Calculated properties

1. FeSi (Pm-3m), -1% biaxial strain in the (111) plane: r2SCAN meta-GGA mean atomic volume 10.0 A^3/atom
2. tetragonal ordered ZnS₀.₅Se₀.₅ (I4̄2d), +1% equibiaxial strain in (110), other strain components zero: DD-RSH-CAM calculated band gap 3.23 eV
3. L12 Pt₃Cr (Pm3̄m): LAK mean atomic volume 15.4 A^3/atom; vs experiment: volume 14.52 Å³/atom (diffraction)
4. cubic CaNaRb₂F₆ (Fm3̄m): HSE06 hybrid DFT mean atomic volume 17.9 A^3/atom
5. Sr2CdO3 (I4/mmm), at 4 GPa: DFT (PBEsol) (remark: without LO-TO splitting) top zone-centre optical mode 498 cm-1
6. orthorhombic GeSe, ε_biax = -0.5% in the (001) plane: r2SCAN+rVV10 calculated band gap 1.03 eV; vs experiment: unstrained GeSe (orthorhombic, Pnma): band gap 1.16 eV
7. tetragonal ZnTiZr (P4/nmm): HSE06 hybrid DFT calculated band gap 0.00 eV
8. orthorhombic Ir₂BaB₂ (Fddd): MACE-MPA-0 (machine-learned potential) mean atomic volume 16.5 A^3/atom
9. IrPt2Ni (Pmmm): HSE06 hybrid DFT total magnetic moment per atom 0.90 Bohr magnetons per atom
10. GaVO4 (Fd-3m): HSE06 hybrid DFT (remark: doubtful) conduction-band effective mass 1.60 m₀
11. tetragonal Rh₂MnTa (P4/mmm): HSE06 hybrid DFT (remark: doubtful: it relaxed to a cell whose proportions differ from the given one's by over 8%) D(E) averaged from about 0.2 eV below to about 0.2 eV above E_F 0.358 states/eV per atom, near-E_F spin polarization -71.42 %, G_H 95.11 GPa, Young's modulus (Voigt–Reuss–Hill average) 249.2 GPa, C11 310.2 GPa, C12 142.4 GPa
12. orthorhombic Al₂InAs₃ (Imm2): GFN1-xTB (tight binding) (remark: without LO-TO splitting) top zone-centre optical mode 374 cm-1
13. rhombohedral CaMnSe₂ (R3̄m): DFT-LDA (remark: not the ground state) calculated band gap 0.00 eV
14. tetragonal Sc₂CdSe₄ (P4̄2m), same cell size and shape as CdGa₂Se₄: r2SCAN meta-GGA lowest zone-center optical phonon frequency (negative if imaginary) 36.67 cm-1, relative permittivity ε_r (electronic contribution, averaged over directions) 6.357, isotropically averaged refractive index n(λ → ∞) 2.521, double refraction (n_e − n_o) 0.007
15. tetragonal Ir₂GdSi₂ (I4/mmm), ε_biax = +2% in the (001) plane: DFT (PBEsol) total magnetic moment per atom 0.00 Bohr magnetons per atom
16. HgSn3S2Te2 (Cm): PET-OMat-S (machine-learned potential) θ_D from the mean sound velocity 125.5 K